First-principles data

Q: What does r2SCAN, of the electrons alone, at long wavelengths give for rhombohedral RbScSe₂ (space group R3̄m)?
A: The refraction index is 2.394 and the double refraction is 0.388.

Task: estimate the r2SCAN result for monoclinic InSnF₃ (space group C2/m).
Answer: E_form -2.2 eV atom⁻¹

Q: What does r2SCAN, of the electrons alone give for Ba2CaBr6 (space group P-62m)?
A: The double refraction is 0.037 and the refraction index is 1.910.

Q: What does r2SCAN+rVV10 give for tetragonal Rb₂PtI₆ (rubidium hexaiodoplatinate) (space group I4/m)?
A: The calculated direct band gap is 0.90 eV.
Measurements on Rb2PtI6 (Fm-3m) find an optical gap of 1.33 eV (powder).

Q: What does self-consistent phonons (a learned potential corrected by r2SCAN, on DFT's structure as the potential relaxed it when warm) give for MgZn2N2 (space group P-3m1) (temperature: 300)?
A: The SCPH lowest static phonon frequency of the superlattice at 300 K with an interatomic potential corrected to the r2SCAN level is 41 cm-1, the static-limit frequency of the lowest-lying mode that doubles the unit cell, from SCPH at 300 K with a machine-learned potential corrected to the r2SCAN level is 41 cm-1, the static frequency of the lowest Γ-point optical phonon at 300 K from SCPH with an r2SCAN-corrected potential is 141 cm-1, the degree of anharmonicity at 300 K (SCPH, machine-learned potential corrected to r2SCAN) is 0.27, the volume at 300 K from SCPH with an r2SCAN-corrected machine-learned potential is 11.04 Å3/atom and the F_vib(300 K, SCPH, r2SCAN-corrected MLIP) is 22.9 meV/atom.

Q: What does PBE give for LaCdAl (space group Imma)?
A: The cell volume per atom is 24 Å3/atom.

Q: What does LDA give for orthorhombic TaWB₂ (space group Amm2)?
A: The cell volume per atom is 10 Å3/atom.

Task: estimate the BSE on r2SCAN result for monoclinic PHF₂ (space group P2₁/m).
Answer: X-ray linear dichroism (XLD) at the phosphorus K edge 1.718 Mb and BSE core-exciton binding energy of the first P K-edge peak 4.8 eV

Q: What does PBEsol give for tetragonal HoPd₅Ge (space group P4/mmm)?
A: The fully quasi-harmonic average linear thermal expansivity at 300 K using the PBEsol functional is 12.6 ppm/°C and the fraction of the positive contribution to thermal expansion canceled by modes with negative Grüneisen parameters at 300 K (PBEsol) is 0.0 %.

Task: estimate the r2SCAN, Reuss's bound at 300 K result for Ca3LuPd4 (space group Im-3m).
Answer: r2SCAN Reuss-averaged bulk modulus at 300 K 67.2 GPa

Q: What does PBEsol give for rhombohedral Ti₃B₂C₂ (space group R3̄m)?
A: The ρel-ph (T = 300 K, lowest-resistivity direction) is 7.65 μΩ cm, the resistivity anisotropy ρ_max/ρ_min is 1.07, the ρph(77 K) from Ziman's resistivity formula is 0.22 μΩ cm, the phonon-limited TCR at 300 K is 0.57 % per K, the Drude relaxation time at 300 K is 46.9 fs and the unscreened plasma energy ħω_p calculated with the PBEsol functional is 3.62 eV.

Q: What does r2SCAN give for orthorhombic Ac₂HfO₅ (space group Pnma)?
A: The density is 10.30 g cm⁻³ and the energy of cohesion is 7.09 eV atom⁻¹.

Task: estimate the G0W0@r2SCAN result for hexagonal KCd(CO₃)F (space group P6̄c2).
Answer: minimum direct band gap Eg (G0W0 on r2SCAN) 6.25 eV and energy difference between the lowest direct and fundamental quasiparticle gaps (G₀W₀, r²SCAN starting point) 0.00 eV
In experiments on KCd(CO3)F (P-6m2), the optical gap is 5.11 eV (powder, diffuse reflectance).

Task: estimate the r2SCAN result for LiNi2P2 (space group I4/mmm).
Answer: lowest principal value of ρe-ph at 300 K from the r2SCAN functional 18.59 μΩ cm

Task: estimate the PBEsol result for tetragonal TiAl₂Si (space group I4̄m2).
Answer: calculated band-gap energy 0.0 eV

Q: What does PBEsol give for monoclinic Na₂ZnGeS₄ (space group C2)?
A: The maximum thickness-shear mode (TSM) coupling k² is 16.6 %, the largest transverse piezoelectric stress coefficient e31,f of a film clamped in plane is 0.83 C m⁻² and the highest thin-film figure of merit for energy harvesting (e31,f²/ε) is 7.2 GPa.

Q: What does r2SCAN+rVV10 give for rhombohedral Li₄Mg₂Al₅H₅ (space group R3̄m)?
A: The largest plasma energy ħω_p along any direction is 6.05 eV and the range of the plasma energy ħω_p over all directions (highest minus lowest) is 5.44 eV.

Task: estimate the r2SCAN result for tetragonal La₄MgO₆Te (space group P4/mmm).
Answer: electron band mass 1.81 m₀

Task: estimate the PBE, for the best-conducting or the mean polarisation result for Zr2B2C (space group R-3m) (wavelength: 633, thickness: 10).
Answer: Epl of the lowest plasmon mode (best-conducting or average polarization) 19.91 eV

Task: estimate the r2SCAN+rVV10 result for monoclinic Si₃H₂Se (space group C2/m).
Answer: E_form -0.1 eV atom⁻¹

Task: estimate the r2SCAN result for ScZrSi3 (space group Pmmn).
Answer: magnetic moment per atom 0.0 Bohr magnetons per atom

Task: estimate the r2SCAN+rVV10 result for Na2Ta3O6 (space group P6322).
Answer: median-to-maximum ratio of the plasma frequencies along the three principal axes 1

Task: estimate the rev-vdW-DF2 result for Bi2Ti2Po2S3 (space group P-6m2).
Answer: cell volume per atom 25 Å3/atom

Q: What does r2SCAN+rVV10 give for TiCoZnAl (space group F-43m)?
A: The calculated direct band gap is 0.95 eV.